Q: What does PBE0 give for Pb₂SnSeTe₂ in P-3m1, trigonal (uniaxial [11-20] strain of +2.4%)?
A: The calculated energy gap is 0.93 eV.

Q: What does r2SCAN give for cubic SrTiO3 in Pm-3m (+2% uniaxial strain along [001], other dimensions held) (remark: without LO-TO splitting)?
A: The top zone-centre optical mode is 528 cm^-1.
In the lab, unstrained SrTiO3 (cubic perovskite, Pm-3m) shows a highest zone-centre phonon of 546 cm⁻¹ (earlier experimental reports).

Task: estimate the PBEsol result for Pt₆SiGe₂ in P-6, hexagonal.
Answer: electronic density of states near the Fermi level (within about 0.2 eV) 0.215 states/eV per atom

Q: What does PBEsol give for Ti₂CaSrO₆ in Fm-3m, cubic?
A: The heat of formation is -3.24 eV atom⁻¹.

Q: What does PBEsol give for CaF2-type nickel disilicide?
A: The elastic tensor component C44 is 75.66 GPa.

Task: estimate the PBE result for VTiLa₂O₆ in P4/mmm, tetragonal.
Answer: heat of formation -3.06 eV atom⁻¹

Q: What does GFN1-xTB (tight binding) give for Ti₂MgO₄ in Fd-3m, cubic (at 2.5 GPa)?
A: The electronic density of states near the Fermi level (within about 0.4 eV) is 0.919 states/eV per atom.

Task: estimate the PBEsol result for HgSbSe₂ in R-3m, rhombohedral.
Answer: average volume per atom 25.4 Å³ per atom

Task: estimate the PBE result for SnSiN2O in Cc.
Answer: electron band mass 0.42 m₀

Task: estimate the PBE result for Sn₂Ag₃Li₃ in Pmm2, orthorhombic.
Answer: heat of formation -0.26 eV atom⁻¹

Task: estimate the WC result for Sc3C2Br in P-3m1.
Answer: average volume per atom 15.3 Å³ per atom

Q: What does PBEsol give for wurtzite aluminium antimonide?
A: The frequency of the lowest Γ-point optical mode (negative values denote imaginary frequencies) is 44.19 cm^-1.

Q: What does GFN1-xTB (tight binding) give for GeSi₂N₄ in Pm, monoclinic (uniaxial [010] strain of +1.5%)?
A: The strain-induced change in total energy is 2.398 meV per atom and the axial stress under uniaxial loading (tensile positive) is 4.388 GPa.

Task: estimate the HSE06 result for AlScN₂ in P4/mmm, tetragonal.
Answer: calculated energy gap 1.86 eV

Task: estimate the LAK result for Al₃Cu₂Ir in Fmm2, orthorhombic (same cell size and shape as CoCu₂Al₃).
Answer: electronic density of states near the Fermi level (within about 0.2 eV) 0.320 states/eV per atom

Q: What does PBE+D3(BJ) give for W₂S₃Se in Cm, monoclinic?
A: The lattice constant a is 12.43 angstrom, the lattice constant b is 3.189 angstrom, the cell parameter along the c axis is 5.517 angstrom, the theoretical density is 8.331 g/cm3, the average nearest-neighbour interatomic distance is 2.427 angstrom and the β angle of the conventional unit cell is 98.40 °.

Task: estimate the PBE result for vacancy-ordered double perovskite caesium hafnium chloride (remark: doubtful).
Answer: electron band mass 2.27 m₀

Task: estimate the LDA result for CuVBr₂F in P2/m, monoclinic.
Answer: heat of formation -1.07 eV atom⁻¹

Q: What does PBE give for Al₃VO₆ in R3, rhombohedral ((0001) in-plane biaxial strain of -3%)?
A: The maximum local spin moment is 1.462 μ_B and the mean in-plane stress σ_∥ (positive = tensile) is -15.70 GPa.

Q: What does PBEsol give for Sn₂MnBa in I4/mmm, tetragonal?
A: The theoretical density is 6.086 g/cm3, the average nearest-neighbour interatomic distance is 2.979 angstrom, the lattice constant a is 4.440 angstrom and the average distance from the Sn site to its 4 nearest neighbors is 2.888 angstrom.

Q: What does PBE give for Al₄TeSeP₂ in Fmm2, orthorhombic (at 6 GPa)?
A: The electronic density of states near the Fermi level (within about 0.2 eV) is 0.338 states/eV per atom.

Q: What does rev-vdW-DF2 give for Al₆NbTi in C2/m, monoclinic?
A: The heat of formation is -0.41 eV atom⁻¹.

Q: What does rev-vdW-DF2 give for Sn₂Ge₂SeSTe₂ in Pm, monoclinic ((001) in-plane biaxial strain of -3%)?
A: The lattice constant a is 4.648 angstrom, the lattice constant b is 3.966 angstrom, the cell parameter along the c axis is 11.44 angstrom, the theoretical density is 5.895 g/cm3, the average nearest-neighbour interatomic distance is 2.676 angstrom and the distance from tin to the closest atom in its first coordination shell is 2.703 angstrom.

Task: estimate the CHGNet 0.3.0 (machine-learned potential) result for HfTiN2 in P-6m2 (-3% biaxial strain in the (10-10) plane).
Answer: strain-induced change in total energy 26.81 meV per atom and mean in-plane stress σ_∥ (positive = tensile) -13.38 GPa